Simulation summary

Formula, Space group, System, Functional, Remark, Result, measured
Sc2Ge2Te5, P-3m1, -, PBE+SOC, -, theoretical smallest direct gap 0.586 eV, -
IrNiSi2, Pmm2, -1% biaxial strain in the (001) plane, DFT-PBEsol, -, longest distance from Ni to its first shell of neighbours 2.877 Å; strain normal to the (001) plane 0.825 %, -
In3PAsSb, Imm2, -, DFT-PBEsol, -, shear modulus (Hill average) 25.05 GPa; Young's modulus (Hill average) 65.01 GPa; Poisson's ratio (Hill average) 0.298; Vickers hardness (empirical estimate) 3.782 GPa; longitudinal speed of sound in a polycrystal 4.008 km/s; transverse speed of sound in a polycrystal 2.150 km/s, -
AlCu, P4/mmm, -, PET-OMat-S (machine-learned potential), doubtful: it relaxed to a cell whose proportions differ from the given one's by over 8%, bulk modulus 111 GPa, -
La2ScAlO6, C2/m, -, MACE-MPA-0 (machine-learned potential), -, energy of formation -3.56 eV/atom, -
Co2Ni5Al7, P2/m, -, DFT (LDA), -, density of states within about 0.4 eV of the Fermi level 0.494 states/eV per atom, -
Li2TaNbO6, R3, +2.25% biaxial strain in the (0001) plane, HSE06@PBE, -, theoretical smallest direct gap 5.405 eV, -
Hf4Sn2SiGeO16, Pmmm, -0.5% uniaxial strain along [010], DFT-PBE, -, volume 11.8 Å³/atom, -
CdMgGa4O8, F-43m, +2% biaxial strain in the (001) plane, SevenNet-0 (machine-learned potential), -, volume 11.5 Å³/atom, -
B2 AuZn, -, -, DFT-PBEsol, -, elastic constant C44 58.13 GPa; Poisson's ratio (Hill average) 0.415, "C44 66.6 GPa (single crystal, 0 K, resonant ultrasound spectroscopy)"
calcite-type GaBO3, R-3c, -, PBEsol+U, -, theoretical smallest direct gap 3.737 eV, -
CuPt-ordered In2PAs, -, -, DFT-r2SCAN, -, volume 27.0 Å³/atom, -
SnGeSi2O8, Cmm2, "-3% uniaxial strain along [100], other dimensions held", DFT-PBE, -, "uniaxial stress, positive in tension -15.80 GPa", -
Al2InGa3Sb6, P31m, -, DFT-PBEsol, -, volume 29.8 Å³/atom, -
AuInCl4, C2/m, at 1 GPa, LDA (VWN), -, mean electron mass 0.38 m_e, -
InGaN2, P-4m2, -, PET-OMat-S (machine-learned potential), -, bulk modulus 140 GPa, -